Calculated properties

Compound; Space group; Case; Theory; Remark; Result; expt.
TaWC; Cm; -; HSE06 hybrid DFT; -; volume 12.9 Å³ per atom; -
CdZnS2; P3m1; +2% biaxial strain in the (0001) plane, other dimensions held; r2SCAN+D3(BJ); -; calculated energy band gap 1.81 eV; -
WPt2Ni; I4/mmm; -; r2SCAN meta-GGA; -; "N(E) within ~0.2 eV of E_F 0.638 states/eV per atom; average Fermi velocity 3.697 10⁵ m/s"; -
MgPd5; Cmmm; at 1.5 GPa; r2SCAN meta-GGA; -; frequency of the lowest Γ-point optical mode (negative values denote imaginary frequencies) 118.1 cm-1; -
cubic nickel disilicide; Fm3̄m; -1% equibiaxial strain in (001); GGA-PBEsol; -; volume 13.0 Å³ per atom; unstrained NiSi2 (Fm-3m): volume = 13.17 Å³/atom (diffraction)
monoclinic Ga₃AlN₃Sb; Cm; -2.4% equibiaxial strain in (001); BEEF-vdW; -; "N(E) within ~0.2 eV of E_F 0.065 states/eV per atom; energy difference ΔE with respect to the unstrained lattice 8.919 meV per atom; average in-plane stress (σ_xx + σ_yy)/2 (tensile > 0) -3.959 GPa"; -
MgPb4Te4Se; C2/m; -; DFT-LDA; -; formation enthalpy -0.48 eV/atom; -
monoclinic Ga₂Al₂NP₃; C2; -; mBJ; -; hole eff. mass (directional harmonic avg.) 0.440 mₑ; -
AgPbP; R3m; -; HSE06 hybrid DFT; -; "mass per unit volume 6.438 g/cm3; mean nearest-neighbor separation 2.475 Å; cell parameter a 4.018 Å; unit-cell edge length c 19.16 Å; average Pb-site bond length (4 nearest neighbors) 2.661 Å"; -
tetragonal CrCo₅; P4/mmm; -; MS-B86bl; doubtful: it includes the strain energy of another functional's geometry; formation enthalpy 0.04 eV/atom; -
Cd5ZnSeS3Te2; Cm; -; CAM-B3LYP; -; volume 28.2 Å³ per atom; -
monoclinic AlInPSb; Cm; -; GGA-PBEsol; -; "empirical-model Hv 4.553 GPa; longitudinal sound speed in the polycrystalline material 4.677 km/s; transverse sound velocity v_t of the polycrystalline aggregate 2.566 km/s; θ_D from elastic constants 285.0 K"; -
cubic ScCu₄In; F4̄3m; -; HSE03; without LO-TO splitting; maximum zone-center phonon frequency (no LO-TO splitting) 291 cm-1; -
orthorhombic KSnH; Ama2; -2% equibiaxial strain in (001); PET-OMAD-S (machine-learned potential); -; volume 26.0 Å³ per atom; -
tetragonal B₄CO₄; I4̄; at a pressure of 2.5 GPa; HSE06 hybrid DFT; -; calculated energy band gap 7.04 eV; -
monoclinic Pb₃S₂Se; C2/c; ε_biax = -2.4% in the (001) plane, all other strains zero; GGA-PBEsol; -; "energy difference ΔE with respect to the unstrained lattice 12.46 meV per atom; average in-plane stress (σ_xx + σ_yy)/2 (tensile > 0) -3.196 GPa"; -
tetragonal Cu₂Sn; P4/nmm; -; r2SCAN+SOC; -; formation enthalpy 0.04 eV/atom; -
Au2AgPd3In2; C222; -; SevenNet-l3i5 (machine-learned potential); -; K_0 121 GPa; -
trigonal Ge₂Y₂S₅; P3̄m1; -; DD-r2SCANH; -; calculated direct gap E_g,dir 1.506 eV; -
tetragonal Hg₂SnGeP₄; I4̄; -; mBEEF; -; calculated energy band gap 0.22 eV; -
tetragonal ScZrRuAu; P4mm; -; GGA-PBEsol; -; frequency of the lowest Γ-point optical mode (negative values denote imaginary frequencies) 86.78 cm-1; -
perovskite Ti₃AlC; -; ε_biax = +2.4% in the (001) plane, all other strains zero; r2SCAN meta-GGA; -; "N(E) within ~0.2 eV of E_F 0.631 states/eV per atom; energy difference ΔE with respect to the unstrained lattice 20.19 meV per atom; average in-plane stress (σ_xx + σ_yy)/2 (tensile > 0) 8.685 GPa"; -
hexagonal KYO₂; P6₃/mmc; -; DFT-LDA; doubtful: it includes the strain energy of another functional's geometry; formation enthalpy -3.14 eV/atom; -
rhombohedral KCoTe₂; R3m; -; PET-OMat-S (machine-learned potential); -; volume 26.9 Å³ per atom; -
BaPdSi2; R-3m; -; PET-OMAD-S (machine-learned potential); without LO-TO splitting; maximum zone-center phonon frequency (no LO-TO splitting) 290 cm-1; -
monoclinic In₂SnGeS₄; P2/m; -; MACE-MPA-0 (machine-learned potential); -; volume 23.0 Å³ per atom; -
monoclinic AgAl₂O₃Cl; Cm; -; GGA-PBEsol; without LO-TO splitting; maximum zone-center phonon frequency (no LO-TO splitting) 858 cm-1; -
AlB2-type zirconium boride; P6/mmm; -; GGA-PBEsol; -; "frequency of the lowest Γ-point optical mode (negative values denote imaginary frequencies) 461.1 cm-1; phonon-limited basal-plane resistivity at 300 K 4.497 uOhm cm; e-ph resistivity at 300 K (I ∥ c) 5.615 uOhm cm; λ 0.114; 300 K electron mean free path 50.46 nm"; resistivity = 9.2 μΩ cm (298 K)
Pd2CuZn; Cmmm; -; GGA-PBEsol; -; volume 13.3 Å³ per atom; -
trigonal CuAsSe; P3̄m1; -; r2SCAN meta-GGA; -; formation enthalpy -0.11 eV/atom; -
Ti2MnFePt4; Cmmm; -; BEEF-vdW; -; formation enthalpy -0.68 eV/atom; -
LiH; Fm-3m; -; PET-OMAD-S (machine-learned potential); -; K_0 37 GPa; bulk modulus = 31.5 GPa (single crystal, 298 K, 7Li isotope, adiabatic)